r2SCAN+D3(BJ) run on trigonal Se in P3221, uniaxially strained by -2.25% along [11-20] finished: volume = 27 Å³ per atom [lab value: unstrained Se (P3121): volume 27.26 Å³/atom (diffraction)]
r²SCAN run on w-BN finished: volume = 6 Å³ per atom [lab value: BN (F-43m): volume 5.91 Å³/atom (diffraction)]
GGA-PBEsol run on L12 In3Sc finished: volume = 22 Å³ per atom [lab value: volume 22.18 Å³/atom (diffraction)]
GGA-PBEsol run on orthorhombic Sn3GeO8 in Pmmm finished: volume = 12 Å³ per atom
PET-OMat-S (machine-learned potential) run on PdNiSi4 in R-3m (remark: doubtful: it relaxed to a cell whose proportions differ from the given one's by over 8%) finished: volume = 15 Å³ per atom
SevenNet-0+D3(BJ) (machine-learned potential) run on monoclinic Al3GaN4 in C2/m finished: volume = 10 Å³ per atom
GFN1-xTB (tight binding) run on trigonal Mo3NbS7Se in P3m1 (remark: doubtful: it relaxed to a cell whose proportions differ from the given one's by over 8%) finished: volume = 18 Å³ per atom
GGA-PBEsol run on rhombohedral ZnCdGe2O6 in R3 finished: volume = 11 Å³ per atom
GGA-PBE run on rhombohedral NbTaLi2Se6 in R3 finished: volume = 22 Å³ per atom
GGA-PBEsol run on cubic Laves phase Al2Y, biaxially strained by +1% in the (001) plane finished: volume = 20 Å³ per atom
GGA-PBE run on tetragonal In8Mn4Zr in I4/mmm finished: volume = 20 Å³ per atom
MACE-MPA-0 (machine-learned potential) run on hexagonal BiGaNi3 in P-6m2 finished: volume = 16 Å³ per atom